DFT results

MACE-MPA-0 (machine-learned potential) gives ZnHg2Te3 [Imm2] an average volume per atom of 34.5 Å³ per atom. As measured, Ga3K (I-4m2) has a volume of 24.30 Å³/atom (diffraction). DFT-PBEsol gives Ga3K [Fm-3m] an average volume per atom of 21.4 Å³ per atom. DFT-PBEsol predicts that In2NAs [Pmc21] has an average volume per atom of 21.0 Å³ per atom. DFT-PBEsol gives Nb2Ta3Si3C2 [Imm2] an average volume per atom of 14.3 Å³ per atom. DFT-PBE gives Pt2CoTi3GeSi2 [Amm2] an average volume per atom of 14.7 Å³ per atom. rev-vdW-DF2 predicts that ScGeSbTe4 [R3m] has an average volume per atom of 29.8 Å³ per atom. When IrNbSi (Pnma) is measured, the volume is 14.76 Å³/atom (diffraction). DFT-r2SCAN predicts that IrNbSi [Pnma] has an average volume per atom of 14.8 Å³ per atom. As measured, TiO2 (P42/mnm) has a volume of 10.41 Å³/atom (diffraction). SevenNet-l3i5 (machine-learned potential) gives TiO2 [P42/nmc] an average volume per atom of 10.2 Å³ per atom. DFT-r2SCAN predicts that InAlGa6N8 [Cm] has an average volume per atom of 11.8 Å³ per atom. PET-MAD-S 1.6 (machine-learned potential) predicts that V2Nb2CN3 [Cm] has an average volume per atom of 10.0 Å³ per atom. DFT-PBE gives SnZrHf2O8 [Pm] an average volume per atom of 11.6 Å³ per atom. r2SCAN+D4 gives BiSbP2O8 [Pm] an average volume per atom of 13.4 Å³ per atom. DFT-PBE gives Ga4As3P [P-43m] an average volume per atom of 23.0 Å³ per atom. DFT-PBE predicts that InScN2 [P-4m2] has an average volume per atom of 15.3 Å³ per atom. MACE-MPA-0 (machine-learned potential) predicts that MgNa2S2 [P-4m2] has an average volume per atom of 25.7 Å³ per atom. Experimentally, CaSiO3 (P-1) has a volume of 13.36 Å³/atom (diffraction). MACE-MPA-0 (machine-learned potential) predicts that CaSiO3 [R-3c] has an average volume per atom of 14.1 Å³ per atom. MACE-MPA-0 (machine-learned potential) gives Ge2Sb2Te5 [Cm] an average volume per atom of 32.5 Å³ per atom. DFT-PBEsol gives TaNbP2 [Imm2] an average volume per atom of 15.5 Å³ per atom. Experimentally, WO3 (P21/c) has a volume of 13.22 Å³/atom (diffraction). DFT-PBEsol predicts that WO3 [R-3m] has an average volume per atom of 13.8 Å³ per atom. EAM (force field) gives Al4Ag3 [R3m] (remark: doubtful: it relaxed to a cell whose proportions differ from the given one's by over 8%) an average volume per atom of 16.7 Å³ per atom. Measurements on SrCl2 (Fm-3m) find a volume of 28.30 Å³/atom (diffraction). DFT-PBEsol gives fluorite-type SrCl2 [Fm-3m] an average volume per atom of 27.5 Å³ per atom. SevenNet-0 (machine-learned potential) predicts that CrTi3Cu2S8 [R-3m] has an average volume per atom of 17.8 Å³ per atom. DFT-PBE gives Pd4Te3S5 [R3] an average volume per atom of 20.5 Å³ per atom. Measurements on SnO2 (P42/mnm) find a volume of 11.91 Å³/atom (diffraction). CHGNet 0.3.0 (machine-learned potential) gives anatase-type SnO2 [I41/amd] an average volume per atom of 14.3 Å³ per atom.